* Ir2CoNiCu2Al6 (I4mm): SevenNet-l3i5 (machine-learned potential) volume per atom 13.1 Å³/atom
* TaZnNi (P63/mmc): DFT (r2SCAN) volume per atom 13.9 Å³/atom
* Mn2AlB2 MAB phase: PBEsol+SOC density of states N(E) averaged over approximately EF ± 0.2 eV 0.545 states/eV per atom, maximum spin magnetic moment on a single atom 0.421 μB, magnitude of the largest atomic orbital magnetic moment 0.003 μB; vs experimental value: ordered moment 0.71 μB (for Mn, at 1.6 K, by neutron diffraction)
* SnTi2Se6 (C2/m): rVV10 volume per atom 24.9 Å³/atom
* Ti2HfSn (Cmcm): DFT-PBEsol E_form -0.36 eV/atom
* BaLuAgSe3 (Cmcm): DFT (r2SCAN) hole effective mass (harmonic mean over directions) 0.451 mₑ
* cubic HgF2: DFT (r2SCAN) density ρ 9.207 g/cm3, average nearest-neighbour interatomic distance 2.409 Å, unit cell dimension a 5.563 Å, mean bond length at the Hg site for 8-fold coordination 2.409 Å; vs experimental value: a = 5.54 Å (fluorite type)
* Cs2SnCl3Br (I4mm): SevenNet-0 (machine-learned potential) B0 13 GPa